{"formula": "cubic ZnSO4", "sg": "F-43m, no. 216", "case": "at p = 4.5 GPa", "xc": "PET-OMat-S (machine-learned potential)", "volume [Å³ per atom]": 19.1, "measured": "ZnSO4 (Pnma) at ambient pressure: volume = 11.48 Å³/atom (diffraction)"}
{"formula": "monoclinic In3Ag5O4", "sg": "Cm, no. 8", "xc": "DFT (PBEsol)", "volume [Å³ per atom]": 18.5}
{"formula": "orthorhombic Ga3As2Sb", "sg": "C222, no. 21", "xc": "DFT (PBEsol)", "volume [Å³ per atom]": 24.6}
{"formula": "tetragonal SrC2", "case": "-3% uniaxial strain parallel to [110]", "xc": "PET-OMAD-S (machine-learned potential)", "volume [Å³ per atom]": 18.0, "measured": "unstrained SrC2 (I4/mmm): volume = 19.09 Å³/atom (diffraction)"}
{"formula": "Ca3ScCoO6", "sg": "R-3c", "xc": "PBE+U", "volume [Å³ per atom]": 11.8}
{"formula": "rhombohedral Al2TeSe", "sg": "R3m, no. 160", "xc": "PBE+D4", "volume [Å³ per atom]": 27.4}
{"formula": "GaAlN2", "sg": "R3m", "xc": "PET-OMAD-S (machine-learned potential)", "volume [Å³ per atom]": 10.9}
{"formula": "monoclinic LiGaS2", "sg": "P2_1, no. 4", "case": "+3.6% uniaxial strain parallel to [100]", "xc": "PET-OMAD-S (machine-learned potential)", "volume [Å³ per atom]": 20.2, "measured": "unstrained LiGaS2 (Pna21): volume = 19.90 Å³/atom (diffraction)"}
{"formula": "cubic Ba2ZrTiO6", "sg": "Fm-3m, no. 225", "case": "at p = 5 GPa", "xc": "DFT (r2SCAN)", "volume [Å³ per atom]": 13.4}
{"formula": "monoclinic SnGe7", "sg": "Cm, no. 8", "xc": "GFN1-xTB (tight binding)", "volume [Å³ per atom]": 25.2}
{"formula": "rhombohedral Li2TaNbO6", "sg": "R3, no. 146", "xc": "SevenNet-0 (machine-learned potential)", "volume [Å³ per atom]": 11.0}
{"formula": "rhombohedral Cd3Ga2O6", "sg": "R3m, no. 160", "case": "-3% uniaxial strain parallel to [11-20]", "xc": "MACE-MPA-0 (machine-learned potential)", "volume [Å³ per atom]": 13.9}
{"formula": "tetragonal HfSnO4", "sg": "P-4m2, no. 115", "xc": "BLYP", "volume [Å³ per atom]": 12.3}
{"formula": "hexagonal WAsI", "sg": "P-6m2, no. 187", "case": "at p = 4 GPa", "xc": "DFT-LDA", "volume [Å³ per atom]": 19.9}
{"formula": "Zr5Te2Se2", "sg": "C2/m", "xc": "DFT-LDA", "volume [Å³ per atom]": 22.3}
{"formula": "tetragonal LaScAl2O6", "sg": "P4/mmm, no. 123", "case": "at p = 10 GPa", "xc": "PET-MAD-S 1.6 (machine-learned potential)", "volume [Å³ per atom]": 9.7}